BaCuP [P63/mmc] by LDA => volume per atom 21.9 A^3/atom
MgY2O4 [Cmcm] by r²SCAN => volume per atom 13.2 A^3/atom
Na2TiCrS4 [P2/m] by PBEsol (remark: doubtful) => volume per atom 17.3 A^3/atom
TiNbC2 [R-3m] by r²SCAN => volume per atom 10.7 A^3/atom
WAl [Fd-3m] by r²SCAN+D3(BJ)-ATM => volume per atom 14.9 A^3/atom
rhombohedral LaNiO3 by MS0 (remark: doubtful) => volume per atom 11.3 A^3/atom [measured: volume 11.25 Å³/atom (diffraction)]
Ta5Ti3C4 [Cm] by r²SCAN+SOC => volume per atom 13.5 A^3/atom
rhombohedral Bi [R-3m], biaxial ε∥ = -0.8%, (11-20) plane by r²SCAN => volume per atom 36.3 A^3/atom [measured: unstrained Bi (R-3m): volume 34.99 Å³/atom (4 K, diffraction)]
L12 PtPd3 [Pm-3m], -2% biaxial strain in the (001) plane by LDA => volume per atom 14.1 A^3/atom
AgInTe2O8 [C2/m], biaxial ε∥ = -1.5%, (001) plane by r²SCAN+SOC => volume per atom 15.8 A^3/atom
Ti3TeO5 [P31m] by SevenNet-0+D3(BJ) (machine-learned potential) => volume per atom 16.7 A^3/atom
Sr2Sc2O5 [P4/mmm] by MACE-MPA-0+D3(BJ) (machine-learned potential) => volume per atom 14.5 A^3/atom
Gd3ScO [Pm-3m], at 6 GPa by r²SCAN (remark: not the ground state) => volume per atom 22.0 A^3/atom
Cu2GeSSe2 [Cmc21] by vdW-DF-C09 => volume per atom 20.8 A^3/atom
Sr2RuGa [R3m] by HSE06 => volume per atom 33.0 A^3/atom
IrCu7 [P4/mmm] by PBEsol => volume per atom 11.7 A^3/atom